Computed values

| crystal | symmetry | case | functional | remark | result | expt. |
|---|---|---|---|---|---|---|
| CaMgO2 | R-3m, no. 166 | - | PET-OMAD-S (machine-learned potential) | - | Hill shear modulus 84.19 GPa; E_Hill 207.5 GPa; C11 233.7 GPa; C12 79.18 GPa; C13 67.38 GPa; C33 267.9 GPa | - |
| VFe2Ga | Fm-3m | - | LDA | - | average v_F 2.379 10⁵ m/s | - |
| face-centered cubic silver | - | at 4.5 GPa | r2SCAN | - | volume per atom 17 A^3/atom | Ag (Fm-3m) at ambient pressure: volume 17.05 Å³/atom (293 K, diffraction) |
| cuprite-type silver oxide | - | at 6 GPa | WC | - | volume per atom 17 A^3/atom | Ag2O (Pn-3m) at ambient pressure: volume 17.50 Å³/atom (diffraction) |
| hcp Tc | P63/mmc | - | PBEsol | - | length of lattice vector a 2.722 Å; length of lattice vector c 4.355 Å; crystallographic density D_x 11.63 g cm⁻³; ⟨d_NN⟩ 2.685 Å | a = 2.735, c = 4.388 Å (hcp, 99Tc isotope), density 11.5 g/cm³ (hexagonal, 293.15 K) |
| AlIn2N3 | P-3m1, no. 164 | +2.4% uniaxial strain along [0001], other dimensions held | revPBE | - | average electron effective mass 0.15 mₑ | - |
| wurtzite beryllium oxide | - | - | PET-MAD-S 1.6 (machine-learned potential) | - | volume per atom 7 A^3/atom | volume 6.90 Å³/atom (diffraction) |
| PtCuAl2 | P3m1 | - | PBE | doubtful | average v_F 6.895 10⁵ m/s | - |